## In2NAs (space group P3m1)
r2SCAN results
average volume per atom: 21.5 Å³ per atom

## RbK2LaCl6 (space group R3)
MACE-MPA-0 (machine-learned potential) results
lowest zone-centre optic mode frequency (negative when imaginary): 46.52 cm^-1

## HfSn4S3Se7 (space group P3m1)
r2SCAN+D3(BJ) results
lowest zone-centre optic mode frequency (negative when imaginary): 12.48 cm^-1

## ScAg2Ga (space group P4/mmm)
rev-vdW-DF2 results
average volume per atom: 18.8 Å³ per atom

## MnSi (space group Pm-3m)
r2SCAN results
average volume per atom: 10.6 Å³ per atom
measured: MnSi (P213): volume = 11.84 Å³/atom (diffraction)

## MnAu5 (space group P-62m), at 9 GPa
MACE-MPA-0 (machine-learned potential) results
remark: without LO-TO splitting
top zone-centre optical mode: 172 cm^-1

## Ce2TeH4 (space group R-3m)
r2SCAN results
average volume per atom: 15.8 Å³ per atom

## manganese diantimonide (MnSb2) (space group Pnnm)
r2SCAN results
density of states within about 0.2 eV of the Fermi energy: 0.547 states/eV per atom
spin polarization near EF: -64.08 %
maximum local spin moment: 2.398 μB
measured: ordered moment = 2.7 μB (for Mn, 4 K, powder neutron diffraction)

## Sc4HfTiIn6 (space group I4/mmm)
PBEsol results
K0: 85 GPa

## NaLiBe2Sb2 (space group P-3m1)
PBEsol results
c13: 12.90 GPa
c33: 44.91 GPa
c44: 12.36 GPa
Poisson's ratio (Voigt–Reuss–Hill average): 0.237
longitudinal sound velocity vl (polycrystalline): 4.139 km s⁻¹
transverse wave speed cT in a polycrystalline solid: 2.430 km s⁻¹

## BeCd2ZnTe4 (space group I-4)
PET-MAD-S 1.6 (machine-learned potential) results
Hill-averaged shear modulus GH: 20.37 GPa
VRH Young's modulus: 53.12 GPa
c11: 64.52 GPa
c12: 36.45 GPa
c13: 36.41 GPa
c33: 58.90 GPa

## NiCuSn4 (space group P4/mmm), +3.6% shear strain between [110] and [001]
SevenNet-0 (machine-learned potential) results
lowest zone-centre optic mode frequency (negative when imaginary): 38.22 cm^-1

## LaCoNiP2 (space group I-4m2), -1% biaxial strain in the (001) plane
PBEsol results
average volume per atom: 15.5 Å³ per atom

## MgHfSiO5 (space group Cc)
PET-OMAD-S (machine-learned potential) results
average volume per atom: 12.1 Å³ per atom

## RaBaSe2 (space group R-3m)
HSE06 results
calculated energy band gap: 2.93 eV

## ZrSc5Ru2Pt4 (space group I4/mmm)
MACE-MPA-0 (machine-learned potential) results
K0: 140 GPa

## Pt4CuAgGa2 (space group Cmmm)
PET-OMat-S (machine-learned potential) results
K0: 177 GPa

## Mo2PtRh (space group Cmmm)
PBEsol results
K0: 302 GPa

## Ti3RuCN (space group Imm2)
HISS results
density of states within about 0.2 eV of the Fermi energy: 0.415 states/eV per atom

## NbSi5C6 (space group P3m1)
PET-OMAD-S (machine-learned potential) results
lowest zone-centre optic mode frequency (negative when imaginary): 29.44 cm^-1

## InBiTe2 (space group R3m)
LDA results
K0: 34 GPa

## ordered ZrSi0.5Ge0.5 (space group Pmn21)
r2SCAN+SOC results
average volume per atom: 18.2 Å³ per atom

## Ga4PAs2Bi (space group Amm2)
PBEsol results
E_form: -0.17 eV per atom

## Lu2AlGaN4 (space group C2/m)
PBEsol results
remark: doubtful
electron effective mass m*: 0.33 m_0